{"formula": "Ge4Si3", "sg": "R3m, #160", "xc": "GFN1-xTB (tight binding)", "volume [Å³ per atom]": 23.2}
{"formula": "Ni3Ti5", "sg": "Im-3m, #229", "xc": "hybrid DFT (HSE06)", "lowest optical phonon at the zone centre (negative if imaginary) [cm⁻¹]": -105.8}
{"formula": "MoMnF6", "sg": "P63/mmc, #194", "xc": "PET-OMat-S (machine-learned potential)", "lowest optical phonon at the zone centre (negative if imaginary) [cm⁻¹]": -237.5}
{"formula": "Fe4UC4", "sg": "I4/m, #87", "xc": "PBEsol+SOC", "remark": "doubtful: a missing or small moment may come from starting with too little spin, or none", "density of states within about 0.2 eV of the Fermi level [states/eV per atom]": 1.308, "largest spin moment on one atom [μB]": 0.014}
{"formula": "HfZr3Mo2Si4", "sg": "Immm", "xc": "DFT (r2SCAN)", "energy of formation [eV per atom]": -0.84}
{"formula": "CuCoCa2O4", "sg": "Cmmm, #65", "xc": "DFT (r2SCAN)", "remark": "doubtful", "lattice constant a [Å]": 6.421, "lattice constant b [Å]": 9.434, "lattice constant c [Å]": 3.141, "density [g/cm³]": 4.654, "mean distance to the nearest neighbour [Å]": 2.059}
{"formula": "cinnabar-type HgSe", "sg": "P3221, #154", "case": "+2.4% shear strain between [11-20] and [1-100]", "xc": "TASK", "hole mass (harmonic mean over directions) [m_e]": 0.948, "median energy of the optical transitions [eV]": 4.366, "experiment": "unstrained HgSe (zinc blende, F-43m): hole mass = 0.78 m_e"}
{"formula": "Ni2W2Si3Ge", "sg": "P4mm", "case": "+4.5% shear strain between [100] and [001]", "xc": "hybrid DFT (HSE06)", "calculated band gap [eV]": 0.00}
{"formula": "Mo3Zr", "sg": "Immm, #71", "xc": "DFT (PBEsol)", "density of states within about 0.2 eV of the Fermi level [states/eV per atom]": 0.620, "mean Fermi velocity [10⁵ m/s]": 6.033}
{"formula": "Ga5FeU", "sg": "P4/mmm, #123", "xc": "PET-OMat-S (machine-learned potential)", "volume [Å³ per atom]": 17.4}
{"formula": "Al3Co3MoNb", "sg": "Pmm2, #25", "xc": "MS-PBEl", "remark": "doubtful: it includes the strain energy of another functional's geometry", "energy of formation [eV per atom]": -0.22}
{"formula": "Ga2Cu3Pd3", "sg": "Pmmm, #47", "xc": "DFT (r2SCAN)", "density of states within about 0.2 eV of the Fermi level [states/eV per atom]": 0.268, "shear modulus (Hill average) [GPa]": 58.41, "Young's modulus (Hill average) [GPa]": 156.8, "Poisson's ratio (Hill average)": 0.342, "longitudinal speed of sound in a polycrystal [km/s]": 4.920, "transverse speed of sound in a polycrystal [km/s]": 2.410}
{"formula": "GeSiCSn", "sg": "I212121", "case": "+2% uniaxial strain along [010]", "xc": "DFT (r2SCAN)", "volume [Å³ per atom]": 18.1}
{"formula": "TlHgN3O6", "sg": "R3, #146", "xc": "hybrid DFT (HSE06)", "mean electron mass [electron masses]": 0.46}
{"formula": "GaIn4As2Sb3", "sg": "I-4m2", "xc": "DFT (PBEsol)", "volume [Å³ per atom]": 30.8}
{"formula": "AsSe", "sg": "P21/c, #14", "case": "-2% uniaxial strain along [010]", "xc": "r2SCAN+D3(BJ)", "hole mass (harmonic mean over directions) [m_e]": 0.783}
{"formula": "Mg4Au3Sb", "sg": "I4/mmm", "xc": "hybrid DFT (HSE06)", "volume [Å³ per atom]": 19.2}
{"formula": "D022 Al3V", "case": "+1% biaxial strain in the (110) plane", "xc": "DFT (r2SCAN)", "calculated band gap [eV]": 0.00}
{"formula": "Ge3Si", "sg": "C2/m", "case": "+1.5% uniaxial strain along [100]", "xc": "DFT (PBEsol)", "volume [Å³ per atom]": 22.4}
{"formula": "SiNH6F", "sg": "R3m", "xc": "rev-vdW-DF2", "remark": "doubtful: two programs disagree under rev-vdW-DF2", "volume [Å³ per atom]": 10.2}
{"formula": "NiMnCo2Ru4", "sg": "Amm2, #38", "xc": "DFT (r2SCAN)", "remark": "doubtful", "net moment [μB per atom]": 0.24}
{"formula": "PdAg2Ba", "sg": "Cmcm, #63", "case": "-0.8% biaxial strain in the (100) plane", "xc": "SG4", "density of states within about 0.2 eV of the Fermi level [states/eV per atom]": 0.382, "energy relative to the unstrained cell [meV/atom]": 0.639, "mean in-plane stress, positive in tension [GPa]": -0.395}
{"formula": "Al3Cu2", "sg": "P-3m1, #164", "case": "+2.4% uniaxial strain along [1-100], other dimensions held", "xc": "DFT (r2SCAN)", "calculated band gap [eV]": 0.00}
{"formula": "AlCr2Ta2C3", "sg": "P63/mmc, #194", "case": "-1% biaxial strain in the (0001) plane", "xc": "DFT (PBEsol)", "strain normal to the (0001) plane [%]": 0.727}
{"formula": "FeB2", "sg": "Pmmn, #59", "xc": "PET-OMat-S (machine-learned potential)", "volume [Å³ per atom]": 7.6, "experiment": "FeB2 (P6/mmm): volume = 8.12 Å³/atom (diffraction)"}
{"formula": "HgSb2", "sg": "P-3m1, #164", "xc": "WC", "density of states within about 0.2 eV of the Fermi level [states/eV per atom]": 0.376, "mean Fermi velocity [10⁵ m/s]": 9.769}
{"formula": "HgPb3S4", "sg": "P1, #1", "xc": "PET-OMAD-S (machine-learned potential)", "energy of formation [eV per atom]": -0.44}
{"formula": "TiInAuCu2Se4", "sg": "P-42m, #111", "xc": "hybrid DFT (HSE06)", "calculated band gap [eV]": 1.94}
{"formula": "Ba2Mg4CoPt", "sg": "Pm", "xc": "SOGGA11", "remark": "doubtful: it includes the strain energy of another functional's geometry", "energy of formation [eV per atom]": -0.25}
{"formula": "AuCu3Pd", "sg": "Cm, #8", "xc": "DFT (r2SCAN)", "density of states within about 0.2 eV of the Fermi level [states/eV per atom]": 0.307}
{"formula": "Ga3AgPtPd3La2", "sg": "Cm, #8", "case": "-3% biaxial strain in the (001) plane", "xc": "DFT (r2SCAN)", "remark": "doubtful: it relaxed to a cell whose proportions differ from the given one's by over 8%", "volume [Å³ per atom]": 19.7}
{"formula": "C10H6Cl2N4", "sg": "P-1", "xc": "BEEF-vdW", "calculated band gap [eV]": 1.78}